Computed values

Compound; Symmetry; System; Theory; Result; experimental value
CaZrPd4Bi2; R-3m; +1.5% biaxial strain in the (0001) plane; PET-MAD-S 1.6 (machine-learned potential); volume per atom 21 Å³/atom; -
FeNaNb2O6; P4/mmm; -; PBE; volume per atom 13 Å³/atom; -
CdMgTe2; I-42d; -; PBEsol; volume per atom 34 Å³/atom; -
Co4Fe2MnNi5; Pmm2; -; MACE-MPA-0 (machine-learned potential); "modulus of rigidity (Hill average) 90.94 GPa; Young's modulus E in the Hill approximation 233.2 GPa"; -
CuCr2S4; Fd-3m; started as I41/amd; SevenNet-0 (machine-learned potential); volume per atom 17 Å³/atom; volume = 16.88 Å³/atom (diffraction)
CdHgSSe; P3m1; -; PET-OMat-S+D3(BJ) (machine-learned potential); volume per atom 27 Å³/atom; -
HfS2Se6Sn3; -; atomically thin sheet; r2SCAN; me* 0.30 m₀; -
Fe3Ni4Pd4Pt; Pmm2; -; PBE; volume per atom 13 Å³/atom; -
LaLiNi; P-62m; -; PBE; enthalpy of formation -0.2 eV atom⁻¹; -
Zn3CS; R32; -; rev-vdW-DF2; "crystal density 4.987 g/cm^3; avg. NN distance rNN 2.125 Å; lattice constant a 5.962 Å; lattice parameter c 15.59 Å; mean distance between the sulfur site and the 3 closest atoms 2.316 Å"; -
CsMo2O6; Fd-3m; -; PBE; "lattice constant a 10.39 Å; crystal density 4.984 g/cm^3; avg. NN distance rNN 2.085 Å"; -
Be3S4Se2Zn3; Cm; uniaxial strain ε = +0.5% along [001]; PBE; theoretical energy band gap 2.8 eV; -
La2Ag4CdGa; R-3m; -; r2SCAN+rVV10; density of states within about 0.2 eV of the Fermi energy 0.500 states/eV per atom; -
Ge2Ru3; P-6m2; -; PET-OMat-S (machine-learned potential); wavenumber of the lowest-lying optical phonon at the Brillouin zone centre (negative if imaginary) -104.7 1/cm; -
N3Nb2Ta; C2/m; at 2.5 GPa; revPBE; volume per atom 11 Å³/atom; -
Rb2PNO6; Pm; -; PBEsol; theoretical minimum direct band gap 3.043 eV; -